Calculated properties

| Formula | Symmetry | Case | Functional | Least direct gap by G0W0 from r2SCAN [eV] | Excess of the least direct gap over the band gap by G0W0 from r2SCAN [eV] | lab value |
|---|---|---|---|---|---|---|
| Sr2SnSe4 | #40 | start: r²SCAN | G₀W₀@r2SCAN | 3.40 | 0.04 | - |
| digallium tritelluride | #9 | start: r²SCAN | G₀W₀@r2SCAN | 1.74 | 0.14 | - |
| Al2SiTe | #122 | start: r²SCAN | G₀W₀@r2SCAN | 1.84 | 0.00 | - |
| cubic barium tin oxide | - | start: r²SCAN | G₀W₀@r2SCAN | 3.43 | 0.46 | smallest direct gap 3.1 eV (cubic perovskite, single crystal, optical transmission) |
| PbSb2O6-type calcium metaantimonate | #162 | start: r²SCAN | G₀W₀@r2SCAN | 5.92 | 0.33 | - |
| grossular garnet Ca3Al2Si3O12 | - | start: r²SCAN | G₀W₀@r2SCAN | 8.56 | 0.00 | - |
| calcium tellurite | #4 | start: r²SCAN | G₀W₀@r2SCAN | 5.55 | 0.00 | - |
| Bi12SnO20 | I23 | start: r²SCAN | G₀W₀@r2SCAN | 4.30 | 0.39 | - |
| Ba2Cd(BO3)2 | #12 | start: r²SCAN | G₀W₀@r2SCAN | 5.88 | 0.00 | - |
| Li4CdO3 | #166 | start: r²SCAN | G₀W₀@r2SCAN | 4.90 | 0.05 | - |
| antifluorite magnesium silicide | - | start: r²SCAN | G₀W₀@r2SCAN | 2.67 | 1.90 | smallest direct gap 2.17 eV (roughly, at 77 K, by reflectivity) |
| CdInPSe | #160 | start: r²SCAN | G₀W₀@r2SCAN | 1.48 | 0.00 | - |